Calculated properties

| Formula | Symmetry | Case | Functional | Remark | Result | expt. |
|---|---|---|---|---|---|---|
| W4Mo3N7 | P-6m2 | (11-20)-plane biaxial strain: -2.4% | r2SCAN | - | mean atomic volume 9.9 Å^3/atom | - |
| B6O | R-3m | -3% uniaxial strain along [0001] | PBEsol | - | mean atomic volume 7.1 Å^3/atom | unstrained B6O (R-3m): volume 7.34 Å³/atom (diffraction) |
| cubic BZO | - | uniaxially strained by +0.8% along [111] | vdW-DF2 | - | energy difference ΔE with respect to the unstrained lattice 0.669 meV atom⁻¹; σ_uniaxial (tensile > 0) 1.683 GPa | - |
| Cs2CrGe3O9 | P-1 | - | PBE+U | - | net magnetic moment μ 0.13 Bohr magnetons per atom | - |
| CsRbZrCl6 | F-43m | - | PBE | - | E_form -2.03 eV/atom | - |
| rutile ZnF2 | P42/mnm | +0.8% biaxial strain in the (001) plane | PBE | - | lattice parameter a 4.841 Å; lattice constant c 3.162 Å; density 4.632 g/cc; mean nearest-neighbor separation 2.071 Å; minimum first-shell distance around F 2.071 Å; longest F–neighbour distance in the first coordination sphere 2.085 Å | unstrained ZnF2 (P42/mnm): a = 4.715, c = 3.131 Å; unstrained ZnF2 (tetragonal, P42/mnm): density 4.95 g/cm³ |
| LiCuCl2 | Pmn21 | - | PBE | doubtful | hole effective mass (harmonic mean over directions) 1.627 mₑ | - |
| La3InSi | Pm-3m | - | PET-OMat-S (machine-learned potential) | - | wavenumber of the lowest-lying optical phonon at the Brillouin zone centre (negative if imaginary) 19.08 cm^-1 | - |
| B3NPAs | P3m1 | - | LDA | - | E_form -0.23 eV/atom | - |
| iron monoaluminide | Pm-3m | - | r2SCAN | - | mean atomic volume 11.6 Å^3/atom | volume 12.32 Å³/atom (diffraction) |
| KAs4O6I | P6/mmm | ε_biax = +1.5% in the (0001) plane, all other strains zero | SCAN | - | hole effective mass (harmonic mean over directions) 1.188 mₑ | - |
| GaAlNSb | P3m1 | - | rSCAN | - | density of states within about 0.2 eV of the Fermi energy 0.217 states/eV per atom; Fermi velocity averaged over the Fermi surface 9.400 10⁵ m/s | - |